Crystal, Space group, System, experimental value, Theory, Remark, Result
C2H4S2, #33, +1.5% shear strain between [010] and [100], -, PBEsol+D3(BJ), doubtful: the cell may not be fully relaxed, calculated band gap 2.03 eV
Nb4Ti, #12, -, -, vdW-DF2, -, calculated band gap 0.00 eV
CrSi2, P4/mmm, -, CrSi2 (P6222): band gap = 0.35 eV, HSEsol, not the ground state, calculated band gap 0.00 eV
B4BiAsSb2, #38, -1.6% biaxial strain in the (001) plane, -, hybrid DFT (HSE06), -, lattice constant a 3.602 Å; lattice constant b 7.210 Å; lattice constant c 10.44 Å; density 6.988 g/cm³; mean distance to the nearest neighbour 2.160 Å; shortest distance from As to its first shell of neighbours 2.099 Å
Ag2ScO4, #88, -1.5% uniaxial strain along [001], -, DFT (LDA), "doubtful: the average over energy may be far from the value at the Fermi level itself, and can even change the other way", density of states within about 0.4 eV of the Fermi level 0.507 states/eV per atom
ZrHfSi2C4, #156, -, -, DFT (LDA), -, calculated smallest direct gap 0.853 eV
Sc4MnRu, Pmmn, on the lattice of Ti4MnRu, -, DFT-PBEsol, -, density of states within about 0.4 eV of the Fermi level 1.100 states/eV per atom; spin polarisation near the Fermi level -7.08 %; largest spin moment on one atom 0.238 μB
Sn5MgO6, #99, -2% biaxial strain in the (001) plane, -, r2SCAN+D3(BJ), -, strain normal to the (001) plane 1.798 %
FeBaSeO6, #149, -, -, DFT (LDA), -, largest spin moment on one atom 1.655 μB
PbTi3O, #221, on the lattice of Ti3SnO, -, MS-B86bl, -, net moment 0.64 μB per atom
Cu3V, #194, -, -, OFR2, not the ground state, volume 12.1 Å³ per atom
Nb2SSeTe2, #156, +1% biaxial strain in the (0001) plane, -, DFT (r2SCAN), -, density of states within about 0.4 eV of the Fermi level 0.728 states/eV per atom
Al2BN2As, P3m1, -, -, HSEsol, -, density of states within about 0.4 eV of the Fermi level 0.080 states/eV per atom
TiZr3O8, #65, -, -, r2SCAN+rVV10, doubtful: it includes the strain energy of another functional's geometry, energy of formation -3.67 eV per atom
Ni3O4, #65, "+3% biaxial strain in the (001) plane, other dimensions held", -, DFT (r2SCAN), -, "density of states within about 0.2 eV of the Fermi level 0.722 states/eV per atom; energy relative to the unstrained cell 16.40 meV/atom; mean in-plane stress, positive in tension 9.298 GPa"
Na2HgSnSe4, I-42m, -, -, hybrid DFT (HSE06), -, mean electron mass 0.20 electron masses
WOF4, #15, -, -, DFT (r2SCAN), -, calculated band gap 4.93 eV
HgTe, #216, -1% biaxial strain in the (110) plane, "unstrained HgTe (sphalerite, F-43m): density = 8.0855 g/cm³ (298 K, X-ray density)", DFT (r2SCAN), -, density 7.737 g/cm³; mean distance to the nearest neighbour 2.837 Å; shortest distance from Te to its first shell of neighbours 2.837 Å; longest distance from Te to its first shell of neighbours 2.841 Å; strain normal to the (110) plane 0.945 %
Sn2AuSr, #63, -1% uniaxial strain along [100], -, DFT-PBEsol, -, volume 26.8 Å³ per atom
Ir2Si, #189, -, Ir2Si (Pnma): density = 17.066 g/cm³ (X-ray), DFT (r2SCAN), -, density 16.34 g/cm³; mean distance to the nearest neighbour 2.360 Å; lattice constant a 6.190 Å; lattice constant c 3.791 Å; mean distance from the Ir site to its first shell of neighbours 2.663 Å
FeV10, #12, -, -, MACE-MPA-0 (machine-learned potential), -, shear modulus (Hill average) 54.57 GPa; Young's modulus (Hill average) 150.6 GPa; Poisson's ratio (Hill average) 0.380; longitudinal speed of sound in a polycrystal 6.545 km/s; transverse speed of sound in a polycrystal 2.885 km/s; elastic Debye temperature 412.2 K
NiCoF5, #15, -, -, PBE+U, -, energy of formation -2.21 eV per atom
As2SSe2, #166, -, -, LAK, -, hole mass (harmonic mean over directions) 0.727 m_e
Ga3Co4Ru, #123, -, -, SOGGA11, -, volume 12.5 Å³ per atom